Simulation summary

Compound & Space group & System & experiment & Functional & Remark & Result \\
\hline
PbSn$_3$Ge$_4$ & Amm2, #38 & - & - & GFN1-xTB (tight binding) & - & isotropic shear modulus μ (Hill approximation) 18.78 GPa; E$_{VRH}$ 51.27 GPa \\
SnGe2N4 & R3m & - & - & DFT (PBEsol) & - & isotropic shear modulus μ (Hill approximation) 125.3 GPa; E$_{VRH}$ 312.4 GPa; elastic constant C$_{11}$ 399.9 GPa; elastic constant C$_{12}$ 125.1 GPa; elastic constant C$_{13}$ 91.85 GPa \\
Ti$_3$Hf$_2$C$_2$N$_3$ & Imm2, #44 & - & - & MACE-MPA-0 (machine-learned potential) & - & isotropic shear modulus μ (Hill approximation) 179.4 GPa; E$_{VRH}$ 441.9 GPa; ν$_{VRH}$ 0.232; v$_L$ (polycrystal) 7.657 km/s; v$_t$ (polycrystal) 4.525 km/s; Θ$_D$ (elastic) 676.4 K \\
Hg2PBr & R3m & - & - & PET-MAD-S 1.6 (machine-learned potential) & - & isotropic shear modulus μ (Hill approximation) 11.33 GPa; E$_{VRH}$ 30.47 GPa; elastic constant C$_{11}$ 66.49 GPa; elastic constant C$_{12}$ 36.34 GPa; elastic constant C$_{13}$ 12.12 GPa; elastic constant C$_{33}$ 50.27 GPa \\
Li$_5$HfNAs$_2$ & P4/mmm, #123 & - & - & MACE-MPA-0 (machine-learned potential) & - & isotropic shear modulus μ (Hill approximation) 48.70 GPa; E$_{VRH}$ 119.8 GPa; elastic constant C$_{11}$ 147.7 GPa; elastic constant C$_{12}$ 25.07 GPa; elastic constant C$_{13}$ 29.66 GPa; elastic constant C$_{33}$ 212.3 GPa \\
ordered Ge$_{0.5}$Si$_{0.5}$O$_2$ & F-43m, #216 & - & - & PBE+U & - & isotropic shear modulus μ (Hill approximation) 39.78 GPa; E$_{VRH}$ 108.0 GPa; elastic constant C$_{11}$ 154.0 GPa; elastic constant C$_{12}$ 112.0 GPa; elastic constant C$_{44}$ 61.01 GPa \\
Zn2Hg2S3Se & R3m & - & - & Stillinger-Weber (force field) & - & isotropic shear modulus μ (Hill approximation) 28.18 GPa; E$_{VRH}$ 75.49 GPa; elastic constant C$_{11}$ 118.8 GPa; elastic constant C$_{12}$ 57.67 GPa; elastic constant C$_{13}$ 56.71 GPa; elastic constant C$_{33}$ 125.8 GPa \\
CdHgZnS3 & Imm2 & - & - & SevenNet-l3i5 (machine-learned potential) & - & isotropic shear modulus μ (Hill approximation) 17.00 GPa; E$_{VRH}$ 46.34 GPa; ν$_{VRH}$ 0.363; v$_L$ (polycrystal) 3.826 km/s; v$_t$ (polycrystal) 1.776 km/s; Θ$_D$ (elastic) 205.4 K \\
Ag2CoAl & P3m1 & - & - & PET-OMat-S (machine-learned potential) & - & isotropic shear modulus μ (Hill approximation) 35.38 GPa; E$_{VRH}$ 95.30 GPa; elastic constant C$_{11}$ 152.6 GPa; elastic constant C$_{12}$ 88.83 GPa; elastic constant C$_{13}$ 68.79 GPa; elastic constant C$_{33}$ 175.1 GPa \\
TaMo$_3$C$_4$ & Pm-3m, #221 & - & - & DFT (PBEsol) & - & isotropic shear modulus μ (Hill approximation) 191.6 GPa; E$_{VRH}$ 487.1 GPa; elastic constant C$_{12}$ 162.2 GPa; elastic constant C$_{44}$ 144.8 GPa \\
Cu$_2$O & Pn-3m, #224 & - & shear modulus = 10.35 GPa (Cu2O type, Hill average from single-crystal elastic constants, ultrasonic pulse), Young's modulus = 30.1 GPa, C11 = 116.5 GPa (pulse-echo), C12 = 100.3 GPa (pulse-echo), C44 = 12.1 GPa (pulse-echo) & r2SCAN meta-GGA & - & isotropic shear modulus μ (Hill approximation) 6.01 GPa; E$_{VRH}$ 17.76 GPa; elastic constant C$_{11}$ 137.7 GPa; elastic constant C$_{12}$ 119.7 GPa; elastic constant C$_{44}$ 4.57 GPa \\
Hf$_3$Co$_4$Ni$_2$Si$_6$ & F222, #22 & - & - & SevenNet-0 (machine-learned potential) & - & isotropic shear modulus μ (Hill approximation) 47.36 GPa; E$_{VRH}$ 130.3 GPa; ν$_{VRH}$ 0.376; v$_L$ (polycrystal) 5.243 km/s; v$_t$ (polycrystal) 2.336 km/s; Θ$_D$ (elastic) 329.7 K \\
SnPb$_3$ & P-4m2, #115 & - & - & PET-MAD-S 1.6 (machine-learned potential) & - & isotropic shear modulus μ (Hill approximation) 12.49 GPa; E$_{VRH}$ 33.39 GPa; elastic constant C$_{11}$ 54.93 GPa; elastic constant C$_{12}$ 19.76 GPa; elastic constant C$_{13}$ 28.61 GPa; elastic constant C$_{33}$ 43.50 GPa \\
ordered GaP$_{0.5}$Sb$_{0.5}$ & P-4m2, #115 & keeping the In$_2$PSb lattice & - & MACE-MPA-0 (machine-learned potential) & - & isotropic shear modulus μ (Hill approximation) 23.11 GPa; E$_{VRH}$ 47.02 GPa; elastic constant C$_{11}$ 47.06 GPa; elastic constant C$_{12}$ -4.73 GPa; elastic constant C$_{13}$ 5.87 GPa; elastic constant C$_{33}$ 37.95 GPa \\
NdIrGe$_3$ & I4mm, #107 & - & - & PET-OMat-S (machine-learned potential) & - & isotropic shear modulus μ (Hill approximation) 38.35 GPa; E$_{VRH}$ 101.7 GPa; elastic constant C$_{11}$ 147.0 GPa; elastic constant C$_{12}$ 73.50 GPa; elastic constant C$_{13}$ 70.91 GPa; elastic constant C$_{33}$ 154.3 GPa \\
InGaAlAs3 & P3m1 & - & - & AM05 & - & isotropic shear modulus μ (Hill approximation) 35.85 GPa; E$_{VRH}$ 90.45 GPa; elastic constant C$_{11}$ 115.9 GPa; elastic constant C$_{12}$ 38.24 GPa; elastic constant C$_{13}$ 32.88 GPa \\
TaNbMoSi6 & P2 & - & - & PET-MAD-S 1.6 (machine-learned potential) & - & isotropic shear modulus μ (Hill approximation) 146.9 GPa; E$_{VRH}$ 345.3 GPa \\
GeTiO$_3$ & Pm-3m, #221 & - & - & DFT-LDA & - & isotropic shear modulus μ (Hill approximation) 93.35 GPa; E$_{VRH}$ 244.0 GPa; elastic constant C$_{11}$ 373.2 GPa; elastic constant C$_{12}$ 129.7 GPa; elastic constant C$_{44}$ 78.06 GPa \\
ZnIn6GeN8 & P3m1 & - & - & SevenNet-0 (machine-learned potential) & - & isotropic shear modulus μ (Hill approximation) 50.61 GPa; E$_{VRH}$ 133.0 GPa; elastic constant C$_{11}$ 191.9 GPa; elastic constant C$_{12}$ 92.95 GPa; elastic constant C$_{13}$ 76.14 GPa; elastic constant C$_{33}$ 201.0 GPa \\
HfNb$_3$O$_8$ & C2/m, #12 & - & - & PET-OMat-S (machine-learned potential) & - & isotropic shear modulus μ (Hill approximation) 82.96 GPa; E$_{VRH}$ 219.9 GPa \\
ordered Sc$_{0.5}$In$_{0.5}$N & Amm2, #38 & - & - & PET-OMat-S (machine-learned potential) & - & isotropic shear modulus μ (Hill approximation) 108.1 GPa; E$_{VRH}$ 269.8 GPa \\
Sc$_2$AlN$_3$ & P-3m1, #164 & keeping the Sc$_2$GaN$_3$ lattice & - & PET-OMat-S (machine-learned potential) & - & isotropic shear modulus μ (Hill approximation) 112.4 GPa; E$_{VRH}$ 277.1 GPa; elastic constant C$_{11}$ 356.6 GPa; elastic constant C$_{12}$ 99.12 GPa; elastic constant C$_{13}$ 62.97 GPa; elastic constant C$_{33}$ 392.0 GPa \\
TaSi$_2$C$_3$ & P3m1, #156 & - & - & PET-MAD-S 1.6 (machine-learned potential) & - & isotropic shear modulus μ (Hill approximation) 123.9 GPa; E$_{VRH}$ 310.4 GPa; elastic constant C$_{11}$ 400.4 GPa; elastic constant C$_{12}$ 93.87 GPa; elastic constant C$_{13}$ 110.8 GPa; elastic constant C$_{33}$ 455.4 GPa \\
antiperovskite La$_3$PbC & - & - & - & PET-MAD-S 1.6 (machine-learned potential) & - & isotropic shear modulus μ (Hill approximation) 39.71 GPa; E$_{VRH}$ 98.96 GPa; elastic constant C$_{11}$ 123.0 GPa; elastic constant C$_{12}$ 35.99 GPa; elastic constant C$_{44}$ 37.37 GPa; ν$_{VRH}$ 0.246 \\
ordered Mg$_{0.2}$Cd$_{0.8}$Te & Imm2, #44 & - & - & MACE-MPA-0 (machine-learned potential) & - & isotropic shear modulus μ (Hill approximation) 11.89 GPa; E$_{VRH}$ 31.82 GPa \\
ordered Ge$_{1.5}$Si$_{1.5}$N$_4$ & R3, #146 & - & - & PET-OMAD-S (machine-learned potential) & - & isotropic shear modulus μ (Hill approximation) 116.1 GPa; E$_{VRH}$ 296.8 GPa; elastic constant C$_{11}$ 412.3 GPa; elastic constant C$_{12}$ 141.9 GPa; elastic constant C$_{13}$ 113.0 GPa; elastic constant C$_{33}$ 446.0 GPa \\
AgLaTiO4 & I4mm & - & - & SevenNet-l3i5 (machine-learned potential) & - & isotropic shear modulus μ (Hill approximation) 36.25 GPa; E$_{VRH}$ 99.66 GPa; elastic constant C$_{11}$ 218.2 GPa; elastic constant C$_{12}$ 72.31 GPa; elastic constant C$_{13}$ 115.7 GPa; elastic constant C$_{33}$ 152.0 GPa \\
ordered Si$_{0.5}$Sn$_{0.5}$ & P6$_3$mc, #186 & - & - & r²SCAN+D3(BJ)-ATM & - & isotropic shear modulus μ (Hill approximation) 42.37 GPa; E$_{VRH}$ 104.4 GPa; E − E(Pmm2) -3.45 meV atom⁻¹; ν$_{VRH}$ 0.232; empirically estimated Vickers hardness 6.398 GPa \\
TaV$_4$CN$_4$ & P3m1, #156 & - & - & MACE-MPA-0 (machine-learned potential) & - & isotropic shear modulus μ (Hill approximation) 107.0 GPa; E$_{VRH}$ 285.1 GPa; elastic constant C$_{11}$ 457.6 GPa; elastic constant C$_{12}$ 188.0 GPa; elastic constant C$_{13}$ 180.7 GPa; elastic constant C$_{33}$ 536.9 GPa \\
Co$_2$RhAl & Immm, #71 & - & - & PET-OMat-S (machine-learned potential) & - & isotropic shear modulus μ (Hill approximation) 78.58 GPa; E$_{VRH}$ 206.4 GPa; ν$_{VRH}$ 0.313; v$_L$ (polycrystal) 5.905 km/s; v$_t$ (polycrystal) 3.078 km/s; Θ$_D$ (elastic) 443.0 K \\
MgMnSe$_2$ & P-4m2, #115 & - & - & DFT (PBE) & - & isotropic shear modulus μ (Hill approximation) 14.95 GPa; E$_{VRH}$ 40.52 GPa; highest zone-center phonon frequency of the computed cell 279.5 cm⁻¹; largest local spin magnetic moment μ$_{spin}$ 4.075 μB; ν$_{VRH}$ 0.355; v$_L$ (polycrystal) 4.170 km/s \\
In2Ag3Ge2 & C2/m & - & - & PET-OMat-S (machine-learned potential) & doubtful & isotropic shear modulus μ (Hill approximation) 14.81 GPa; E$_{VRH}$ 40.64 GPa; ν$_{VRH}$ 0.372; v$_L$ (polycrystal) 2.996 km/s; v$_t$ (polycrystal) 1.351 km/s; Θ$_D$ (elastic) 166.0 K \\